Q: What does DFT (r2SCAN) give for Sr5Al2Si7 (C2/m)?
A: The V/N is 25.0 Å³ per atom.

In the lab, Nb3SiTe6 (Pnma) shows a volume of 25.47 Å³/atom (diffraction).
Task: estimate the r2SCAN+rVV10 result for Nb₃SiTe₆ (Pnma).
Answer: V/N 26.1 Å³ per atom